With DFT-r2SCAN, we obtain for rutile GeO2 (space group P42/mnm) (remark: doubtful: it includes the strain energy of another functional's geometry) an E_f of -1.82 eV per atom. In the lab, it shows a formation enthalpy of -580.1 kJ/mol (298.15 K).
Calculations on Rb₄PtPdF₁₂ (space group R3̄m) with PET-MAD-S 1.6 (machine-learned potential) yield a second-order elastic constant C44 of 8.89 GPa.
With DFT-PBEsol, we obtain for ScTaSbP (space group P6̄m2) (ε_[0001] = +1.2%, uniaxial) a mean transverse strain ε_trans of -0.479 %.
Calculations on Janus SnSSe (space group P3m1) with PBE+D3(BJ) yield a CBM effective mass of 0.31 m_0.
Calculations on Ba₂ZrTiO₆ (space group Amm2) with DFT-PBEsol yield a lattice parameter a of 8.087 Å, a b-axis length of 5.850 Å, a lattice parameter c of 5.886 Å, a density ρ of 6.079 g/cc and a nearest-neighbor distance averaged over all atoms of 2.126 Å.
Calculations on Mg₃Zn₃S₅Te (space group P3m1) with DFT-r2SCAN yield an E_f of -1.20 eV per atom.
Calculations on wurtzite GaN (space group P63mc) with DFT-PBEsol yield a second-order elastic constant C33 of 380.9 GPa, a second-order elastic constant C44 of 91.08 GPa, a Poisson's ratio (Voigt–Reuss–Hill average) of 0.262, an empirical Vickers hardness estimate of 16.12 GPa, an aggregate compressional wave velocity V_P of 7.356 km s⁻¹ and a v_t (polycrystal) of 4.181 km s⁻¹. In experiments on it, the C33 is 398 GPa (wurtzite), the C44 is 101 GPa (wurtzite), the Poisson's ratio is 0.183 (298 K), the Vickers hardness is 12 GPa (295 K), the longitudinal speed of sound is 7.799 km/s (single crystal, average of measured single-crystal elastic constants) and the transverse speed of sound is 4.444 km/s (single crystal, average of measured single-crystal elastic constants).
With DFT-PBE, we obtain for LiCa₄GaAs₄ (space group Cm) (ε_[001] = +2.4%, uniaxial) a distance from As to its farthest first-shell neighbor of 3.109 Å and a mean transverse strain ε_trans of -0.567 %.
With DFT-r2SCAN, we obtain for TaSn4S10 (space group P-3m1) (-0.8% uniaxial strain along [1-100]) a D(E) averaged from about 0.4 eV below to about 0.4 eV above E_F of 0.158 states/eV per atom.
With DFT-r2SCAN, we obtain for Ga₃AlSb₃As (space group Amm2) ((001) plane strained biaxially by -1.2%) a calculated band gap E_g of 0.27 eV.
Calculations on Ta₂NbMoP₄ (space group P3m1) ((0001) plane strained biaxially by +3%) with AM05 yield a D(E) averaged from about 0.2 eV below to about 0.2 eV above E_F of 0.284 states/eV per atom, an elastic strain energy of 24.04 meV per atom and a mean in-plane stress σ_∥ (positive = tensile) of 8.409 GPa.
With DFT-PBEsol, we obtain for ZnGeO3 (space group R32) (on the lattice of ZnSiO3) a nearest-neighbor distance averaged over all atoms of 1.872 Å and an average of the 6 shortest interatomic distances from the Ge site of 1.875 Å.
Calculations on Ge2SiN4 (space group I-42d) with PET-OMAD-S (machine-learned potential) yield a volume of 10.7 Å³/atom.
With SevenNet-0 (machine-learned potential), we obtain for Sr₂ZrHfO₆ (space group C2/m) an E_f of -3.35 eV per atom.
Calculations on WTaCN (space group Pm) ((001) plane strained biaxially by +4.5%) with SevenNet-0 (machine-learned potential) yield a volume of 11.6 Å³/atom.
Calculations on InAlSb₂ (space group R3m) (+1.5% (0001) biaxial strain, out-of-plane dimension fixed) with HSE06@PBE yield a calculated band gap E_g of 0.88 eV.
Calculations on In₅PAs₂Sb₂ (space group Imm2) ((001) plane strained biaxially by +3%) with DFT-PBE yield a distance from Sb to its farthest first-shell neighbor of 2.890 Å and an out-of-plane strain normal to (001) of -3.221 %.
Calculations on ZnCdSi₂O₆ (space group Cm) ((010) plane strained biaxially by -0.75%) with DFT-PBEsol yield a distance from Zn to its farthest first-shell neighbor of 1.963 Å and an out-of-plane strain normal to (010) of 0.492 %.
Calculations on CuAu-type NaBi (under 1.5 GPa) with revPBE (remark: without LO-TO splitting) yield an ω_max(Γ) of 164 cm^-1.
With DFT-PBE, we obtain for Ti2PbSnO6 (space group R-3) a density ρ of 5.400 g/cc, a nearest-neighbor distance averaged over all atoms of 2.009 Å, a lattice parameter a of 5.558 Å, a lattice parameter c of 17.85 Å and an average of the 6 shortest interatomic distances from the Ti site of 2.050 Å.
With PBE0, we obtain for Hf₂TiVO₈ (space group Cm) a net magnetic moment μ of 0.08 μ_B/atom.
With DFT-PBEsol, we obtain for CeLaZn₄ (space group Imm2) ((001) plane strained biaxially by -0.75%) a volume of 20.4 Å³/atom.
Calculations on AuPb2 (space group I4/mcm) with DFT-PBEsol yield a volume of 25.4 Å³/atom. When it is measured, the volume is 25.13 Å³/atom (diffraction).
Calculations on W3NbS4Te4 (space group Pm) (+2.4% biaxial strain in the (010) plane) with r2SCAN+D3(BJ) yield a D(E) averaged from about 0.4 eV below to about 0.4 eV above E_F of 0.316 states/eV per atom, an elastic strain energy of 5.906 meV per atom and a mean in-plane stress σ_∥ (positive = tensile) of 1.748 GPa.